Simulation summary

With DFT (LDA), we obtain for LaNiGa2 intermetallic (Cmmm, No. 65) (under biaxial strain of +2.25% in the (001) plane) a longest distance from Ni to its first shell of neighbours of 2.535 Å and a strain normal to the (001) plane of -1.750 %.
Calculations on O1-NiO2 (P-3m1) (-1.5% biaxial strain in the (0001) plane) with PET-OMAD-S+D3(BJ) (machine-learned potential) (remark: without LO-TO splitting) yield a highest zone-center phonon of 659 cm⁻¹.
With DFT (LDA), we obtain for GeSSe (P3m1, No. 156) a bulk modulus of 43 GPa.
Calculations on ordered Hf0.5Ti0.5Si (Pmc2_1, No. 26) (under biaxial strain of +1.5% in the (001) plane) with CHGNet 0.3.0 (machine-learned potential) yield a volume of 16.3 Å³ per atom.
Calculations on RuScAl2O6 (R3) with SevenNet-0 (machine-learned potential) yield a formation energy of -2.52 eV per atom.
With DFT-PBEsol, we obtain for rock-salt tantalum carbide (Fm-3m, No. 225) (under biaxial strain of +1.5% in the (110) plane) a density of 14.36 g/cm³, a mean distance to the nearest neighbour of 2.226 Å, a shortest distance from Ta to its first shell of neighbours of 2.226 Å, a longest distance from Ta to its first shell of neighbours of 2.253 Å and a strain normal to the (110) plane of -1.008 %. Experiment gives unstrained TaC (NaCl type, Fm-3m) a density of 14.53 g/cm³ (theoretical (from lattice)).
Calculations on FeCoNi2 intermetallic (R3m, No. 160) (under 3 GPa pressure) with DFT-PBEsol yield a magnetic moment of 1.41 μB per atom.
With HSEsol, we obtain for GaSbSTe2 (R3m) a computed band gap of 0.00 eV.
Calculations on Li2NaBi intermetallic (Fm-3m, No. 225) with DFT-PBEsol yield a lowest optical phonon at the zone centre (negative if imaginary) of 130.5 cm⁻¹.
Calculations on EuCu2Sb2 (europium copper antimonide) (P4/nmm, No. 129) with PBE+U yield a largest spin moment on one atom of 6.730 μB. Experimentally, it has an ordered moment of 7.08 μB (for Eu, 0.4 K, neutron powder diffraction).
Calculations on MnCo3 (P-6m2) with DFT (LDA) (remark: doubtful) yield a volume of 9.8 Å³ per atom.
Calculations on PbMgS2 (lead magnesium sulfide) (R3m, No. 160) (under 1.5 GPa pressure) with PBE0@PBE yield a computed smallest direct gap of 3.038 eV.